## monoclinic NaVO3 (sodium metavanadate) in Cc
r2SCAN results
total magnetic moment per atom: 0.00 μB per atom

## tetragonal Al4ThC4 in I4/m, temperature: 900, bands: hse06, carriers: electrons, doping: 19
r²SCAN's bands fitted to HSE06's (with spin-orbit coupling) results
band gap used in the calculation (HSE06 with spin-orbit coupling): 0.35 eV

## cubic Nb16Ca12Ba3KO48 in Fm-3, wavelength: 633, thickness: 10
r2SCAN results
lowest plasma energy Ep over electric-field directions: 4.01 eV
second-highest principal plasma energy divided by the highest: 1
spectral width of the transparent region above the lowest plasmon frequency: 2.74 eV
power reflection coefficient at 633 nm: 67 %
plasmonic quality factor −ε1/ε2 at 633 nm: 2.35
lightness in CIE L*a*b* colour space: 42

## orthorhombic AlBiBa2Te3Se2 in Pnma
r2SCAN results
incompressibility: 26 GPa

## LiZr3Co3SnBi2 in P3m1, (11-20) surface, no spin
r²SCAN+rVV10 results
E_vac − EF: 3.71 eV

## La2SnO in P4/nmm
r²SCAN+rVV10 results
incompressibility: 71 GPa

## trigonal AlWP2S in P-3m1
rev-vdW-DF2 results
crystallographic density Dx: 5.52 g cm⁻³
decomposition energy ΔEd (compound minus competing phases): 67 meV atom⁻¹

## tetragonal PbCaS2 in I41/amd
r2SCAN results
crystallographic density Dx: 5.17 g cm⁻³
decomposition energy ΔEd (compound minus competing phases): 18 meV atom⁻¹
energy of cohesion: 4.25 eV atom⁻¹

## tetragonal ordered Hf0.5Ti0.5Pt2Zn in P4/mmm, gap: HSE06
Meep, on PBEsol results
two-pitch best-focus delta of the mask: 7.6 nm
contrast of the reticle's dense line/space pattern: 94.4 %

## monazite-type calcium sulfate
r²SCAN+rVV10, harmonic results
lowest optical phonon frequency ω_opt(Γ) in r2SCAN (< 0 if imaginary): 55 cm^-1
highest Γ-point phonon frequency without LO-TO splitting (r2SCAN): 1195 cm^-1
lowest cell-doubling phonon frequency (r2SCAN, negative if imaginary): 26 cm^-1
wavenumber of the largest imaginary mode at the r²SCAN level (written as negative, 0 if absent): 0 cm^-1
upper limit of the r2SCAN phonon spectrum: 1238 cm^-1
average phonon frequency (r2SCAN): 485 cm^-1
observed: CaSO4 (Cmcm): highest zone-centre phonon 1160 cm⁻¹ (Raman)

## trigonal V2MgO3 in P-3m1
r²SCAN+U results
largest site-resolved magnetic moment: 2.17 Bohr magnetons
μ0M: 0.00 T
E(lowest non-FM order) − E(FM): -288 meV per magnetic atom

## Mg3Te2I2 in P-3m1
r²SCAN+rVV10 results
E_form: -1.10 eV atom⁻¹

## triclinic Pd2GeP2Se in P-1
r²SCAN+rVV10 results
E_form: -0.36 eV atom⁻¹

## hexagonal BF3 (boron trifluoride) in P63/m
a learned potential, harmonic, on a structure that the potential relaxed and DFT didn't results
MLIP-predicted lowest ω_opt(Γ) (< 0 if imaginary): 41 cm^-1
maximum phonon frequency at Γ from a machine-learned interatomic potential (no NAC): 1452 cm^-1
MLIP-predicted frequency of the softest cell-doubling mode (negative for an unstable mode): 31 cm^-1
imaginary soft-mode frequency from an ML potential (most negative value, 0 if none): 0 cm^-1
phonon ω_max (MLIP): 1539 cm^-1
average phonon frequency from a machine-learning interatomic potential: 493 cm^-1

## RbFeO2 in P41212
r²SCAN+U results
largest site-resolved magnetic moment: 3.67 Bohr magnetons
μ0M: 0.00 T
E(lowest non-FM order) − E(FM): -337 meV per magnetic atom
observed: RbFeO2 (Pbca): ordered moment 3.925 μB (for Fe, neutron powder diffraction)

## Na2Nd2TbTe2Se3 in R3m
r2SCAN results
elastic shear modulus: 25 GPa
elastic modulus (E): 63 GPa